DFT results

When Pb₉Te₂Se (space group C2/m) is calculated with r2SCAN meta-GGA, the lowest zone-center optical phonon frequency (negative if imaginary) is -42.09 1/cm.
When YScCTe (space group P-6m2) is calculated with DFT (PBEsol), the B0 is 100 GPa.
When Li₂NbBiO₆ (space group R-3) is calculated with HSE06 hybrid DFT, the E_f is -1.88 eV atom⁻¹.
When GaAlBi₂ (space group R3m) is calculated with mBEEF, the density of states N(E) averaged over approximately EF ± 0.2 eV is 0.036 states/eV per atom.
We ran PET-OMAD-S (machine-learned potential) on In2Al2NAs3 (space group Amm2) (remark: without LO-TO splitting) and found that its maximum zone-center phonon frequency (no LO-TO splitting) is 595 1/cm.
We ran BEEF-vdW on CaLaYZn (space group I4/mmm) and found that its average volume per atom is 32.1 Å^3/atom.
We ran HSE06 hybrid DFT on SnSi7 (space group Cm) (+1.6% biaxial strain in the (001) plane, other dimensions held) and found that its theoretical VBM–CBM gap is 0.84 eV.
When dicobalt boride (space group I4/mcm) ((001) biaxial strain, ε = -0.8%) is calculated with HSE06 hybrid DFT, the theoretical VBM–CBM gap is 0.00 eV. When unstrained Co2B (I4/mcm) is measured, the band gap is 0 eV (a metal, no gap).
When Ti2W7 (space group P-3m1) is calculated with MACE-MPA-0 (machine-learned potential), the B0 is 296 GPa.
When SrAcGaO4 (space group I4mm) is calculated with HSE06 hybrid DFT, the theoretical minimum vertical band gap is 5.075 eV.
We ran MS2 on Na₂LiGaF₆ (space group Fm-3m) (remark: doubtful: it includes the strain energy of another functional's geometry) and found that its E_f is -2.67 eV atom⁻¹.
We ran PET-OMAD-S+D3(BJ) (machine-learned potential) on tellurium disulfide (space group R-3m) ((0001) biaxial strain, ε = -1%) (remark: doubtful: it relaxed to a cell whose proportions differ from the given one's by over 8%) and found that its lowest zone-center optical phonon frequency (negative if imaginary) is 118.7 1/cm.
We ran HISS+SOC on Cd₂Zr₃O₈ (space group C2/m) ([001] axis strained uniaxially by -1.6%) and found that its theoretical minimum vertical band gap is 5.912 eV.
We ran DFT (PBEsol) on GaB₄As₃Sb₂ (space group R3m) and found that its E_f is 0.21 eV atom⁻¹.
We ran DFT-LDA on Pb₃Bi₂S₆ (space group R-3m) and found that its average volume per atom is 24.9 Å^3/atom. In the lab, Pb3Bi2S6 (Cmcm) shows a volume of 25.89 Å³/atom (diffraction).
We ran DFT (PBEsol) on InB₃P₄ (space group Cm) and found that its density of states N(E) averaged over approximately EF ± 0.2 eV is 0.101 states/eV per atom.